Calculated properties

We ran DFT (PBEsol) on LiBrF2 (space group P63/mmc) (remark: without LO-TO splitting) and found that its highest optical phonon frequency at Γ is 527 cm-1.
Experimentally, unstrained LiNbO3 (R-3) has a volume of 11.26 Å³/atom (diffraction). When ilmenite-type LiNbO3 (space group R-3) (-1% biaxial strain in the (11-20) plane) is calculated with optB88-vdW, the V/N is 11 A^3/atom.
We ran DFT (LDA) on SnGe5 (space group P3m1) and found that its V/N is 24 A^3/atom.
We ran HSE03 on NbCo2Pt (space group Fm-3m) and found that its electronic density of states near the Fermi level (within about 0.2 eV) is 0.423 states/eV per atom, its DOS spin polarization near E_F is 20.78 % and its maximum atom-resolved spin moment is 2.046 μ_B.
We ran GW (G0W0 from PBEsol) on RuPt (space group Pm-3m) (constrained to the RuAl lattice) and found that its electronic density of states near the Fermi level (within about 0.2 eV) is 1.220 states/eV per atom and its Fermi velocity averaged over the Fermi surface is 4.336 10⁵ m/s.
We ran hybrid DFT (HSE06) on Bi2ZrO5 (space group Cmc2_1) and found that its V/N is 17 A^3/atom.
We ran PBEsol+D3(BJ) on KCd4Sb3 (space group P4/mmm) and found that its V/N is 28 A^3/atom.
We ran HLE16 on CsBaAs (space group P4/nmm) (on the lattice of CsBaP) and found that its theoretical lowest direct bandgap is 1.986 eV.